Computed values

As measured, BaTiO3 (Pm-3m) has a volume of 12.86 Å³/atom (diffraction). According to HSE06, cubic barium titanate (Pm-3m, no. 221) has a volume of 12.6 Å3/atom.
According to r²SCAN+U, monoclinic CaYNbVO$_{6}$ (Pc, no. 7) has a shear modulus of 83 GPa and a Young's modulus E of 214 GPa.
At the r²SCAN level, orthorhombic Sn$_{2}$As$_{3}$P (010) (Pbam, no. 55) shows an E$_{vac}$ − E$_{VBM}$ of 5.26 eV.
At the r²SCAN level, cubic Sr$_{3}$LaCo$_{2}$H$_{12}$ (Pn-3m, no. 224) shows a net magnetization of 0.00 Bohr magnetons per atom.
At the r²SCAN+U level, Mn2PtO6 (P-31m) shows a shear modulus of 140 GPa and a Young's modulus E of 353 GPa.
In the lab, Bi2Se3 (R-3m) shows a formation enthalpy of -33.5 kcal/mol, or -0.291 eV/atom (298 K, high-temperature calorimetry). At the r²SCAN+rVV10 level, rhombohedral bismuth selenide shows a heat of formation of -0.44 eV per atom.
At the HSEsol level, triclinic Mg$_{5}$Ga$_{6}$O$_{14}$ (P-1, no. 2) shows a theoretical bandgap energy of 4.81 eV.
According to phonons at Γ and the response to a field (r²SCAN+rVV10), CdZnSb4 (P41) (temperature: 600, bands: hse06, carriers: electrons, doping: 19) has a static dielectric constant used in AMSET of 13.6 and an effective polar optical phonon energy of 15 meV.
According to r²SCAN, skutterudite Co$_{2}$Ge$_{3}$Te$_{3}$ has a shear modulus of 69 GPa and a Young's modulus E of 166 GPa.
According to r²SCAN, tetragonal Y$_{4}$Se$_{3}$S (P4/mmm, no. 123) (spin-orbit: if heavy) has a logarithmic average phonon frequency ω$_{log}$ in r2SCAN, including any spin-orbit correction of 10.6 meV, an intrinsic London penetration depth from r²SCAN, with any correction for spin-orbit coupling of 45 nm, a ξ$_{clean}$ (r²SCAN, incl. spin-orbit coupling correction, if any) of 90 nm, a superconducting gap variation across the Fermi surface (r2SCAN, SOC-corrected where applicable) of 65 % and an electron–phonon coupling constant times mean square phonon energy (r2SCAN, including any spin–orbit correction) of 161 meV².
At the r²SCAN level, orthorhombic IrGaSi (Cmce, no. 64) shows a bulk modulus B of 175 GPa.
At the HSE06 level, orthorhombic CdZnAs$_{4}$ (F222, no. 22) shows a theoretical minimum direct energy gap of 1.63 eV and a theoretical SOC-corrected band gap of 1.13 eV.